DFT results

Dy-Rh-In compound DyRhIn5 (P4/mmm) / r²SCAN / volume 22.7 Å³/atom
magnesium manganese chromium selenide (Mg3Mn2Cr2Se7) (Immm) / r²SCAN+rVV10 / volume 19.7 Å³/atom
Zr-Mn compound ZrMn2 (Fd-3m) / r²SCAN / volume 16.5 Å³/atom
Pd-Ga compound Pd7Ga (P-6m2) / GGA-PBE / volume 15.2 Å³/atom
Ni5O6 (P4/mmm) / r²SCAN / volume 9.3 Å³/atom
scheelite lutetium(III) phosphate / GGA-PBE / volume 10.7 Å³/atom; vs expt.: LuPO4 (I41/amd): volume = 11.44 Å³/atom (298 K, diffraction)
trilithium vanadate (I-42m) / r²SCAN+D3 / volume 10.3 Å³/atom; vs expt.: Li3VO4 (Pmn21): volume = 10.65 Å³/atom (diffraction)
CsRuO3F3 (R3) / r²SCAN+rVV10 / volume 16.4 Å³/atom
yttrium manganese oxide (Y2Mn3O6) (C2/m) / r²SCAN+U / volume 13.1 Å³/atom
barium zinc antimonide (BaZnSb) (Immm) / r²SCAN / volume 32.0 Å³/atom
Rb2SnBr4Cl2 (I4/mmm) / HSEsol / volume 31.9 Å³/atom
francium potassium sulfide (FrKS3) (Cmc2_1) / r²SCAN+rVV10 / volume 30.9 Å³/atom
sodium copper vanadium fluoride (Na2CuV2F14) (C2) / HSE06+D3 / volume 13.3 Å³/atom
titanium copper germanide (TiCuGe) (P6_3mc) / r²SCAN / volume 14.3 Å³/atom
magnesium iron molybdenum oxide (MgFeMoO4) (Imma) / r²SCAN+U / volume 11.2 Å³/atom
chalcopyrite silver indium ditelluride / r²SCAN / volume 34.1 Å³/atom; vs expt.: volume = 33.02 Å³/atom (diffraction)
Sr3SiH2 (Pnma) / r²SCAN / volume 25.0 Å³/atom
Bi3O3ClF2 (P4/nmm) / GGA-PBE / volume 17.3 Å³/atom
zinc indium sulfide (Zn3In2S6) (P3m1) / r²SCAN+rVV10 / volume 21.3 Å³/atom; vs expt.: volume = 22.29 Å³/atom (diffraction)
CsPt2ScTe6 (P-31m) / r²SCAN+rVV10 / volume 36.9 Å³/atom
LuFe2HfO6 (P1) / r²SCAN+U / volume 11.8 Å³/atom
strontium magnesium hydride (Sr2MgH6) (Fm-3m) / r²SCANh / volume 12.5 Å³/atom
Hf3Te2 (I4/mmm) / r²SCAN+rVV10 / volume 24.8 Å³/atom
spinel magnesium cobaltite / r²SCAN+U / volume 9.4 Å³/atom
Cs3NaLiF5 (I4mm) / r²SCAN0 / volume 19.7 Å³/atom
cobalt beryllium boride (CoBeB) (P3_212) / r²SCAN / volume 7.5 Å³/atom
sodium calcium iron phosphide (NaCaFe4P4) (P4/mmm) / r²SCAN+rVV10 / volume 14.3 Å³/atom
Ti5P3H (P6_3/mcm) / r²SCAN / volume 12.8 Å³/atom
strontium calcium phosphide (SrCa5P4) (P2/m) / LAK / volume 27.9 Å³/atom
TaReTe (F-43m) / r²SCAN / volume 20.2 Å³/atom
Cr3F7 (Cmmm) / r²SCAN+U / volume 13.8 Å³/atom
InIrS (P21/c) / r²SCAN / volume 18.5 Å³/atom